Computed values

Q: What does r²SCAN + spin-orbit coupling give for kesterite Ag2ZnGeS4 (I-4)?
A: The r2SCAN gap with the coupling is 1.45 eV.
In the lab, Ag2ZnGeS4 (tetragonal, I-42m) shows a band gap of 2.5 eV.

Q: What does r²SCAN + spin-orbit coupling give for C5H6N2O4 (P-1)?
A: The r2SCAN gap with the coupling is 3.55 eV.

Q: What does r²SCAN + spin-orbit coupling give for ordered Zr0.5Ti0.5O2 (C2/m)?
A: The r2SCAN gap with the coupling is 3.57 eV.
In the lab, Zr0.5Ti0.5O2 (alloy, Pbcn) shows a band gap of 3.65 eV (diffuse reflectance at room temperature).

Q: What does r²SCAN + spin-orbit coupling give for LaCu3Se3 (P-31m)?
A: The r2SCAN gap with the coupling is 1.28 eV.

Q: What does r²SCAN + spin-orbit coupling give for KHTeOF4 (P21)?
A: The r2SCAN gap with the coupling is 5.74 eV.

Task: estimate the r²SCAN + spin-orbit coupling result for C15H12Cl2N2 (P-1).
Answer: r2SCAN gap with the coupling 3.12 eV

Q: What does r²SCAN + spin-orbit coupling give for tetragonal barium titanium oxide (P4mm)?
A: The r2SCAN gap with the coupling is 2.23 eV.
In the lab, it shows a band gap of 3.3 eV (perovskite, approximate).

Task: estimate the r²SCAN + spin-orbit coupling result for vanadyl trifluoride (Cm).
Answer: r2SCAN gap with the coupling 3.45 eV

Task: estimate the r²SCAN + spin-orbit coupling result for ICl2 (P1).
Answer: r2SCAN gap with the coupling 1.76 eV

Task: estimate the r²SCAN + spin-orbit coupling result for CdCON2H4Cl2 (P-1).
Answer: r2SCAN gap with the coupling 4.33 eV

Q: What does r²SCAN + spin-orbit coupling give for K2ZrTeS2 (Cmcm)?
A: The r2SCAN gap with the coupling is 1.23 eV.

Q: What does r²SCAN + spin-orbit coupling give for Ba2Ca(HPO4)2(H2PO4)2 (P21/c)?
A: The r2SCAN gap with the coupling is 6.30 eV.

Task: estimate the r²SCAN + spin-orbit coupling result for the strontium zinc phosphide SrZnP14 (Pnma).
Answer: r2SCAN gap with the coupling 1.35 eV

Q: What does r²SCAN + spin-orbit coupling give for hafnium disulphide (P21/m)?
A: The r2SCAN gap with the coupling is 1.47 eV.
Measurements on HfS2 (CdI2-type layered hexagonal, P-3m1) find a band gap of 2.01 eV (single crystal, 300 K, optical absorption).

Q: What does r²SCAN + spin-orbit coupling give for cubic antiperovskite Na3OCl?
A: The r2SCAN gap with the coupling is 2.73 eV.

Q: What does r²SCAN + spin-orbit coupling give for Ag8GeTe6 (P1)?
A: The r2SCAN gap with the coupling is 0.00 eV.
In the lab, Ag8GeTe6 (F-43m) shows an optical gap of 0.43 eV (293 K, absorption edge).